## hexagonal tantalum phosphide (P-62m, No. 189)
r2SCAN+D3(BJ) results
volume: 17.6 Å³ per atom

## ilmenite-type calcium metaplumbate
PBE0 results
volume: 14.3 Å³ per atom

## LiMgCuSn (F-43m)
r2SCAN results
volume: 16.5 Å³ per atom

## orthorhombic MoCoRh5Pb (Pmmm, No. 47)
HSEsol results
volume: 13.9 Å³ per atom

## monoclinic La2Pb2S3OCl2 (Pm, No. 6)
PBEsol results
volume: 29.3 Å³ per atom

## Hf2Si (I4/mcm)
HSE06 results
volume: 18.7 Å³ per atom

## hexagonal LuAlSn (P-6m2, No. 187)
HSE06 results
volume: 22.3 Å³ per atom

## tetragonal Ba2Sr2Cu (P4/mmm, No. 123)
LDA results
volume: 44.4 Å³ per atom

## anti-CdI2-type tantalum hemicarbide
r2SCAN results
volume: 13.8 Å³ per atom
lab value: volume = 13.77 Å³/atom (293 K, diffraction)

## tetragonal Au3AsTe4 (I-42m, No. 121), (001) plane strained biaxially by +1.5%
r2SCAN results
volume: 30.8 Å³ per atom

## tetragonal BeAuVO4 (I-4, No. 82)
SevenNet-l3i5 (machine-learned potential) results
volume: 13.5 Å³ per atom

## orthorhombic Ba2PdPtGe6 (Amm2, No. 38)
HSE06 results
volume: 21.6 Å³ per atom

## tetragonal ZrZnAl2 (P4/mmm, No. 123)
OFR2 results
volume: 16.5 Å³ per atom

## orthorhombic Au2SiTe3 (Cmc21, No. 36)
vdW-DF-cx results
volume: 28.5 Å³ per atom

## tetragonal Ga3BN2P2 (P-4m2, No. 115)
LDA results
volume: 13.0 Å³ per atom

## trigonal Pt3Ag2Cu (P-3m1, No. 164)
OFR2 results
volume: 15.0 Å³ per atom

## rhombohedral CaIn2PbBr6 (R3, No. 146)
r2SCAN results
volume: 36.9 Å³ per atom

## cubic NbNiCuIn (F-43m, No. 216)
BLYP results
volume: 15.8 Å³ per atom

## orthorhombic BaSeBr (Immm, No. 71), -1.5% [010] uniaxial strain
LDA results
volume: 33.7 Å³ per atom

## Na3Au2I (P4/mmm)
vdW-DF3-opt1 results
volume: 24.4 Å³ per atom

## CaYCdAg (F-43m)
LDA results
volume: 23.4 Å³ per atom

## tetragonal Al2PAs (P-4m2, No. 115), at 2 gigapascals
r2SCAN results
volume: 21.1 Å³ per atom

## Ta4Au (Fmmm), -1% biaxial strain in the (010) plane
EAM (force field) results
remark: doubtful: it relaxed to a cell whose proportions differ from the given one's by over 8%
volume: 18.0 Å³ per atom

## Na3Ca3AsSb2 (P-62m)
PET-OMat-S (machine-learned potential) results
volume: 27.8 Å³ per atom

## cubic YPdAu4 (F-43m, No. 216)
PBEsol results
volume: 18.6 Å³ per atom

## scheelite zirconium germanate
CHGNet 0.3.0 (machine-learned potential) results
volume: 10.9 Å³ per atom
lab value: volume = 10.41 Å³/atom (diffraction)

## Ra2ScBiO6 (Fm-3m)
PBEsol results
volume: 15.0 Å³ per atom

## HgGa4As4Se (R3m)
r2SCAN results
volume: 23.9 Å³ per atom

## tetragonal zinc silicon nitride (I-42d, No. 122), (110) plane strained biaxially by +2%
LDA results
volume: 10.3 Å³ per atom

## rhombohedral lanthanum dibromide (R3m, No. 160), (0001) plane strained biaxially by -1.2%
HSE06+D3(BJ) results
volume: 31.2 Å³ per atom
lab value: unstrained LaBr2 (P63/mmc): volume = 33.71 Å³/atom (diffraction)

## VFe4AlPb2 (R-3m)
PBEsol results
volume: 13.5 Å³ per atom

## monoclinic lithium peroxide (C2/m, No. 12)
SCAN results
volume: 8.7 Å³ per atom
lab value: LiO (P63/mmc): volume = 8.47 Å³/atom (diffraction)